- Ba<sub>5</sub>In<sub>2</sub>P<sub>6</sub> (Pbam): r2SCAN meta-GGA band gap E<sub>g</sub> neglecting spin-orbit coupling (r2SCAN) 0.35 eV
- Fr<sub>2</sub>TlYF<sub>6</sub> (Fm-3m): r2SCAN meta-GGA band gap E<sub>g</sub> neglecting spin-orbit coupling (r2SCAN) 5.27 eV
- K<sub>2</sub>CaThF<sub>8</sub> (I-4m2): r2SCAN meta-GGA band gap E<sub>g</sub> neglecting spin-orbit coupling (r2SCAN) 7.55 eV
- Cs3ClF2 (P-3m1): r2SCAN meta-GGA band gap E<sub>g</sub> neglecting spin-orbit coupling (r2SCAN) 5.68 eV
- La<sub>5</sub>CuTi<sub>2</sub>O<sub>7</sub>S<sub>5</sub> (Pnma): r2SCAN meta-GGA band gap E<sub>g</sub> neglecting spin-orbit coupling (r2SCAN) 1.50 eV [expt.: band gap 1.9 eV]
- SrMgUO5 (C2/c): r2SCAN meta-GGA band gap E<sub>g</sub> neglecting spin-orbit coupling (r2SCAN) 2.36 eV
- C<sub>10</sub>H<sub>10</sub>N<sub>12</sub>O<sub>2</sub>Zn (P2<sub>1</sub>/c): r2SCAN meta-GGA band gap E<sub>g</sub> neglecting spin-orbit coupling (r2SCAN) 2.93 eV
- InTe (R-3m): r2SCAN meta-GGA band gap E<sub>g</sub> neglecting spin-orbit coupling (r2SCAN) 0.64 eV [expt.: InTe (tetragonal TlSe-type, I4/mcm): band gap 0.4 eV (77 K, scanning tunnelling spectroscopy)]
- FrPtAtO6 (P312): r2SCAN meta-GGA band gap E<sub>g</sub> neglecting spin-orbit coupling (r2SCAN) 1.12 eV
- Ag<sub>2</sub>GeTe<sub>2</sub>S (Cmc2<sub>1</sub>): r2SCAN meta-GGA band gap E<sub>g</sub> neglecting spin-orbit coupling (r2SCAN) 0.25 eV
- KScF<sub>4</sub> (C2/m): r2SCAN meta-GGA band gap E<sub>g</sub> neglecting spin-orbit coupling (r2SCAN) 6.93 eV
- C<sub>24</sub>H<sub>18</sub>Cu<sub>2</sub>I<sub>2</sub>N<sub>4</sub>O<sub>3</sub> (C2): r2SCAN meta-GGA band gap E<sub>g</sub> neglecting spin-orbit coupling (r2SCAN) 1.44 eV
- beta-InSe: r2SCAN meta-GGA band gap E<sub>g</sub> neglecting spin-orbit coupling (r2SCAN) 0.89 eV [expt.: band gap 1.34 eV (as the energy of the lowest free exciton, at 17 K, by optical absorption, on a single crystal)]
- TlAtCl<sub>4</sub> (Fddd): r2SCAN meta-GGA band gap E<sub>g</sub> neglecting spin-orbit coupling (r2SCAN) 1.91 eV
- Li<sub>2</sub>ScBr<sub>5</sub> (Cm): r2SCAN meta-GGA band gap E<sub>g</sub> neglecting spin-orbit coupling (r2SCAN) 3.67 eV
- Ag<sub>2</sub>TeSe<sub>2</sub>S (Cc): r2SCAN meta-GGA band gap E<sub>g</sub> neglecting spin-orbit coupling (r2SCAN) 0.76 eV
- La2NSeF (C2/m): r2SCAN meta-GGA band gap E<sub>g</sub> neglecting spin-orbit coupling (r2SCAN) 2.38 eV
- FrH2 (C2/m): r2SCAN meta-GGA band gap E<sub>g</sub> neglecting spin-orbit coupling (r2SCAN) 2.62 eV
- La<sub>2</sub>GeO<sub>4</sub>(CO<sub>3</sub>) (P-1): r2SCAN meta-GGA band gap E<sub>g</sub> neglecting spin-orbit coupling (r2SCAN) 4.84 eV
- TlGeI<sub>3</sub> (Pnma): r2SCAN meta-GGA band gap E<sub>g</sub> neglecting spin-orbit coupling (r2SCAN) 2.12 eV
- Ba2CdUO6 (C2/m): r2SCAN meta-GGA band gap E<sub>g</sub> neglecting spin-orbit coupling (r2SCAN) 2.03 eV
- C<sub>8</sub>N<sub>4</sub>S<sub>3</sub> (P2<sub>1</sub>/c): r2SCAN meta-GGA band gap E<sub>g</sub> neglecting spin-orbit coupling (r2SCAN) 1.65 eV
- KLaCdBr<sub>6</sub> (P-31c): r2SCAN meta-GGA band gap E<sub>g</sub> neglecting spin-orbit coupling (r2SCAN) 4.09 eV
- C5H4O3N2 (Cmc21): r2SCAN meta-GGA band gap E<sub>g</sub> neglecting spin-orbit coupling (r2SCAN) 3.19 eV
- Pb<sub>6</sub>In<sub>10</sub>S<sub>21</sub> (C2/m): r2SCAN meta-GGA band gap E<sub>g</sub> neglecting spin-orbit coupling (r2SCAN) 1.35 eV
- C16H14N2O5 (P-1): r2SCAN meta-GGA band gap E<sub>g</sub> neglecting spin-orbit coupling (r2SCAN) 1.13 eV
- K2YSbTe4 (P2/m): r2SCAN meta-GGA band gap E<sub>g</sub> neglecting spin-orbit coupling (r2SCAN) 1.52 eV
- Rb<sub>2</sub>NaIrO<sub>6</sub> (Fm-3m): r2SCAN meta-GGA band gap E<sub>g</sub> neglecting spin-orbit coupling (r2SCAN) 0.55 eV
- CaCu2(P2O7)2 (P-1): r2SCAN meta-GGA band gap E<sub>g</sub> neglecting spin-orbit coupling (r2SCAN) 0.87 eV
- InSn<sub>3</sub>Cl<sub>7</sub> (C2/m): r2SCAN meta-GGA band gap E<sub>g</sub> neglecting spin-orbit coupling (r2SCAN) 2.65 eV
- C<sub>6</sub>H<sub>15</sub>BrN<sub>3</sub>NaO<sub>3</sub> (P31c): r2SCAN meta-GGA band gap E<sub>g</sub> neglecting spin-orbit coupling (r2SCAN) 4.83 eV
- C<sub>3</sub>H<sub>8</sub>ClNO<sub>2</sub> (P2<sub>1</sub>/c): r2SCAN meta-GGA band gap E<sub>g</sub> neglecting spin-orbit coupling (r2SCAN) 4.89 eV